Calculated properties

Experimentally, unstrained Ti3Pt (Pm-3n) has a volume of 15.91 Å³/atom (diffraction). At the PBE level, cubic Ti3Pt (space group Pm-3n) (-1.5% [111] uniaxial strain) shows a volume of 15.9 A^3/atom.
According to LAK, orthorhombic Hf3V2N5 (space group Immm) has a density of states within about 0.2 eV of the Fermi energy of 0.328 states/eV per atom, an electron spin polarization in an energy window around EF of 45.04 % and a largest on-site spin moment of 2.136 Bohr magnetons.
According to PBEsol, MgTe (space group P63mc) (+2% uniaxial strain along [11-20]) has an E(ε) − E(0) of 1.296 meV per atom and a stress along the uniaxial loading direction (positive for tension) of 0.619 GPa.
According to PBE, hexagonal Fe7Ge4 (space group P-6m2) has a density of states within about 0.4 eV of the Fermi energy of 0.834 states/eV per atom, an electron spin polarization in an energy window around EF of -32.43 % and a largest on-site spin moment of 2.365 Bohr magnetons.
At the MACE-MPA-0 (machine-learned potential) level, YZnNi4 (space group Cmmm) shows a volume of 14.1 A^3/atom.
As measured, unstrained Cs2SnCl6 (Fm-3m) has an optical gap of 4.66 eV (diffuse reflectance). At the optB88-vdW level, vacancy-ordered double perovskite cesium chlorostannate (constrained to the Tl2SnCl6 lattice) shows a calculated smallest direct gap of 1.786 eV.
At the PBEsol level, orthorhombic VCoSi (space group Amm2) (+1.5% (001) biaxial strain) shows a density of states within about 0.4 eV of the Fermi energy of 1.004 states/eV per atom, an E(ε) − E(0) of 7.201 meV per atom and a mean in-plane stress (negative in compression) of 6.571 GPa.
At the PBE+D3(BJ) level, hexagonal WMoP2Cl2 (space group P-6m2) (pressurized to 6 GPa) shows a volume of 15.6 A^3/atom.
According to r2SCAN, PbFeTaO5 (space group C2/c) has a calculated Eg sampled on the k-grid (possibly larger than the full-zone gap, set to 0 when less than 0.1 eV) of 2.27 eV.
In experiments on unstrained InN (zincblende, F-43m), the band gap is 0.61 eV (direct). At the WC level, zincblende indium mononitride (+1.5% [110] uniaxial strain) shows a calculated band gap Eg of 0.00 eV.
At the PBEsol level, hexagonal SiGe (space group P63/mmc) shows a volume of 17.6 A^3/atom.
Experimentally, unstrained LaFeSi (Cu2Sb type, P4/nmm) has a = 4.052, c = 7.179 Å. According to PBEsol, tetragonal LaFeSi (space group P4/nmm) (+1% [110] uniaxial strain) has a unit-cell edge length a of 4.065 angstrom, a c-axis length of 6.990 angstrom, a density ρ of 6.408 g cm⁻³, a ⟨dNN⟩ of 2.535 angstrom, a shortest La–neighbor distance in the first coordination shell of 2.983 angstrom and a maximum first-shell bond length around lanthanum of 3.283 angstrom.
According to PBE, rhombohedral RuCo3Si8 (space group R-3m) (pressurized to 5 GPa) has a density of states within about 0.4 eV of the Fermi energy of 0.347 states/eV per atom.
Experimentally, AlN (F-43m) has a highest zone-centre phonon of 646 cm⁻¹ (film, infrared spectroscopic ellipsometry). At the PET-OMAD-S (machine-learned potential) level, rocksalt aluminium nitride (remark: without LO-TO splitting) shows a highest optical phonon frequency at Γ of 452 cm⁻¹.
At the PBE+D3(BJ) level, monoclinic VW3S2Se6 (space group Pm) shows an average distance from the V site to its 6 nearest neighbors of 2.475 angstrom.
According to PBE, hexagonal K6CdTe4 (space group P63mc) has a formation energy from the elements of -0.98 eV per atom.
According to rev-vdW-DF2, In3AlP4 (space group Pm) (on the lattice of In3AlAs4) has a harmonic mean of the directional hole effective masses of 0.115 m₀.
At the CHGNet 0.3.0 (machine-learned potential) level, rhombohedral AgCrSeTe (space group R3m) (pressurized to 2 GPa) shows a volume of 26.7 A^3/atom.
At the PBEsol level, tetragonal BaSrZr2O6 (space group P4/mmm) (remark: doubtful) shows a harmonic mean of the directional hole effective masses of 1.197 m₀.
At the PBEsol level, monoclinic Ga3NPAs (space group Cm) (+1% (001) biaxial strain) shows a maximum first-shell bond length around phosphorus of 2.395 angstrom and an out-of-plane strain ε⊥ for the (001) orientation of -0.829 %.
According to optB88-vdW, orthorhombic Sn2ZrNbO6 (space group Pmm2) has a volume of 14.4 A^3/atom.
At the LDA level, rhombohedral Ti3V2CN4 (space group R-3m) (-2.4% [11-20] uniaxial strain) shows a volume of 8.7 A^3/atom.
When GaN (P63mc) is measured, the band gap is 3.42 eV (direct). According to HSEsol, hexagonal gallium mononitride (space group P63/mmc) has a calculated band gap Eg of 2.29 eV.
When TaNi2 (I4/mmm) is measured, the volume is 13.23 Å³/atom (diffraction). According to PET-MAD-S 1.6 (machine-learned potential), C11b TaNi2 has a volume of 12.9 A^3/atom.